r2SCAN predicts that an O atom (bonded to 1 In and 2 Ga; 3.30 Å from the defect) at an O vacancy (charge 0; the missing O was bonded to 3 In and 1 Ga; nearest metals Ga at 1.6 Å, In at 1.8 Å, In at 2.4 Å, In at 2.7 Å and In at 3.4 Å) in amorphous In-Ga-Zn oxide (In:Ga:Zn = 3:1:1) (remark: not checked against measurements; a learned potential made the glass; with the core hole its sign may differ) has an initial-state chemical shift of the O 1s binding energy from its mean in the defect-free film of 0.14 eV and a defect-induced initial-state shift in the O 1s binding energy of the same atom of -0.05 eV.
transition-state theory on r2SCAN+rVV10 gives the reaction C6H11O* + H2 → C6H12O + H* at a full inhibitor layer of 3-hexyne (bound by hexyne + H* → C6H11*; 2.8 per nm²) on OH-covered Cu$_{2}$O(100) (5.6 bridging OH per nm²), a model for native Cu oxide (10 Pa gas pressure, 1.43 nm² cell) (remark: this method missed its lab check on layers' densities and losses; an unconfirmed saddle; with estimated vibrations) a log10(net TOF / s⁻¹) at 150 °C, without competing reactions of -8.3, a log10(net TOF / s⁻¹) at 250 °C, without competing reactions of -6.1, a log10(net TOF / s⁻¹) at 350 °C, without competing reactions of -4.6 and a log10(net TOF / s⁻¹) at 450 °C, without competing reactions of -3.5.
TASK predicts that Cu$_{2}$Si$_{2}$Sr (I4/mmm) (remark: not checked against measurements) has a product of bulk resistivity and electron mean free path for current along a, with constant mean free path of 13.8 ×10⁻¹⁶ Ω m², a ρλ along the c axis at constant λ of 10.5 ×10⁻¹⁶ Ω m² and a directionally averaged resistivity–mean free path product, constant-λ approximation of 12.5 ×10⁻¹⁶ Ω m².
ωB97M-V/SMD//B3LYP-D4 with 12 explicit outer waters predicts that the aqueous equilibrium [Hf(OH)2(H2O)6]²⁺ + NH2OH ⇌ [Hf(NH2O)(OH)(H2O)5]²⁺ + 2 H2O (ligand, in any protonation state: hydroxylamine) (remark: not checked against measurements, and ωB97M-V/SMD's mean absolute error on binding constants is 1.8 log units) has a log K$_{eq}$ at 25 °C of 4.4 and a Δ$_{r}$G⦵(25 °C) of -24.9 kJ mol⁻¹.
PBEsol ΔSCF on r2SCAN geometries gives Co on Al's site in α-Al2O3 (R-3c) (charge 0, atom: O with 3 Al at 1.85 to 1.96 Å and 1 Co at 1.92 Å, 1.9 Å from the defect) (remark: such values missed their lab check) an O 1s core-level shift relative to the perfect crystal of -0.28 eV.
PBE0-D3(BJ)/SMD//B3LYP-D4 predicts that aqueous Si–H hydrolysis on silicon with NH$_{3}$ as promoter (cluster model: SiH(SiH$_{3}$)$_{2}$-H) (with 3 extra explicit water molecules and 1 M etchant, via an associative route) (remark: this method missed its lab check) has a largest free energy barrier at 25 °C measured from the reactants or any preceding minimum of 83.7 kJ mol⁻¹ and a per-bond log10 TST rate (rate in s⁻¹) for 1 M etchant at T = 25 °C of -1.9.
r2SCAN+rVV10 gives a Pca2_1 ZrO$_{2}$ (101) slab in vacuum (8 cation layers) (c-axis polarization, per 37 Å² cell: 1 extra F⁻ on the positive side, 1 extra H⁺ on the negative side) (remark: not checked against measurements; sensitive to the arrangement of H) a ΔE$_{vac}$ (P+ surface minus P− surface) of 0.66 eV and an ionisation energy change ΔIE from the bare film (bulk band-edge reference, two-face average) of -0.26 eV.
r2SCAN+rVV10//rev-vdW-DF2 gives IrSi(102) surface (Pnma) (outer planes as cut: Ir/Ir/Si/Ir at depths of 0.0/0.5/1.1/1.4 Å, axes: 5.6 × 3.3 × 6.3 Å) (remark: not checked against measurements) a work function of 4.73 eV. When IrSi (Pnma) is measured, the work function is 5.08 eV (photoemission in UHV).